Simulation summary

tetragonal MnCoFe2 (P4/mmm), -0.75% uniaxial strain parallel to [001] / MEAM (force field) / V/N 11.8 Å^3/atom
triclinic C7H5NO5 (P-1) / r²SCAN+rVV10 / V/N 9.4 Å^3/atom [experimental value: volume 9.91 Å³/atom (120 K, diffraction)]
hexagonal PuRu3B2 (P6/mmm) / GGA-PBEsol / V/N 12.7 Å^3/atom
orthorhombic ordered MgSe0.125Te0.875 (Pmm2) / PET-OMat-S+D3(BJ) (machine-learned potential) / V/N 32.0 Å^3/atom
tetragonal MoCuAl2 (P4/mmm), under biaxial strain of +1.2% in the (100) plane / GGA-PBEsol / V/N 13.9 Å^3/atom
trigonal AuCuIn2Bi4 (P3m1), under biaxial strain of +1% in the (0001) plane / GGA-PBEsol / V/N 27.0 Å^3/atom
rhombohedral BaNiF6 (R-3m), under biaxial strain of +4.5% in the (0001) plane / HSE / V/N 14.7 Å^3/atom
CaMgV2O7 (C2) / PET-OMAD-S (machine-learned potential) / V/N 13.2 Å^3/atom [experimental value: CaMgV2O7 (P21/c): volume 12.36 Å³/atom (diffraction)]
AgLi2IrH6 (P-3m1), +0.5% biaxial strain in the (0001) plane / vdW-DF2 / V/N 11.8 Å^3/atom
orthorhombic Mg3Pt3Al2 (Immm) / PET-OMat-S (machine-learned potential) / V/N 16.1 Å^3/atom
orthorhombic CoPt3Ni2Si3 (Imm2) / GGA-PBEsol / V/N 13.2 Å^3/atom
cubic K2OsBr6, -1% uniaxial strain parallel to [111] / GGA-PBEsol / V/N 29.3 Å^3/atom [experimental value: unstrained K2OsBr6 (Fm-3m): volume 30.35 Å³/atom (diffraction)]
monoclinic MgAgAlSe3 (Cm), Cm site ordering, fraction of unlike pairs = 71% / SevenNet-l3i5+D3(BJ) (machine-learned potential) / V/N 24.9 Å^3/atom
Fe14MnCo (I4/mmm) / MACE-MPA-0 (machine-learned potential) / V/N 11.8 Å^3/atom
rhombohedral TaNb2WC4 (R3m) / HSE12s / V/N 10.8 Å^3/atom
ZrRhGa (P-62m) / OFR2 / V/N 16.6 Å^3/atom
MoTlOF2 (P4/mmm) / vdW-DF-cx (remark: doubtful) / V/N 14.5 Å^3/atom
trigonal Sn3SeTe2 (P-3m1), +0.5% uniaxial strain parallel to [0001] / LAK / V/N 33.0 Å^3/atom
hexagonal Ba2PbBr3I3 (P-62c) / r²SCAN / V/N 36.1 Å^3/atom
orthorhombic AuI (Cmcm) / rev-vdW-DF2 / V/N 33.7 Å^3/atom [experimental value: AuI (P42/ncm): volume 32.48 Å³/atom (diffraction)]
triclinic C10H14O4Pt (P-1) / r²SCAN+D3(BJ)-ATM+SOC / V/N 9.2 Å^3/atom [experimental value: volume 9.54 Å³/atom (200 K, diffraction)]
CH6N4O4 (P21/c) / r²SCAN+D4 / V/N 8.6 Å^3/atom [experimental value: volume 9.09 Å³/atom (296 K, diffraction)]
rhombohedral ordered Al0.2In0.8Sb0.6As0.4 (R3m) / r²SCAN / V/N 31.3 Å^3/atom
YPdGeSi (Cmcm) / PET-OMat-S (machine-learned potential) / V/N 18.9 Å^3/atom